First-principles data

When Cd₂HgTe₆Zn₃ (P3m1) is calculated with mTASK, the hole mass (harmonic mean over directions) is 0.267 m_e. When 1T-PdSe₂ is calculated with r²SCAN+D3(BJ), the volume is 19.7 Å³/atom. Experimentally, PdSe2 (Pbca) has a volume of 21.20 Å³/atom (diffraction). We ran SevenNet-l3i5 (machine-learned potential) on Ag₂KO₄V (I-42m) and found that its volume is 16.0 Å³/atom. When Al₂S₄Sr (I422) is calculated with PET-OMAD-S (machine-learned potential), the elastic constant C44 is 22.80 GPa, the Poisson's ratio (Hill average) is 0.253, the longitudinal speed of sound in a polycrystal is 5.003 km/s, the transverse speed of sound in a polycrystal is 2.879 km/s and the elastic Debye temperature is 335.7 K. We ran r2SCAN on CuLa₂O₆Y (P2/m) and found that its static dielectric constant is 23.3. When Co₂FeGa₄ (I4/mmm) is calculated with HSE06 (remark: doubtful: the cells may be in different spin or electronic states, so their differences needn't come from the stated change), the density of states within about 0.4 eV of the Fermi level is 0.308 states/eV per atom. When La₂Rh (Fm-3m) is calculated with RPA@PBEsol (remark: doubtful: it includes the strain energy of another functional's geometry), the formation energy is -0.33 eV/atom. We ran MACE-MPA-0 (machine-learned potential) on MgMn₆Se₅Te₂ (R3m) (remark: not the ground state) and found that its lowest optical phonon at the zone centre (negative if imaginary) is 21.27 cm⁻¹.